Computed values

lanthanum orthoniobate [Cmc21, orthorhombic] | rMS-RPBEl | volume: 14.1 Å³/atom; vs experimental value: LaNbO4 (C2/c): volume = 13.95 Å³/atom (diffraction)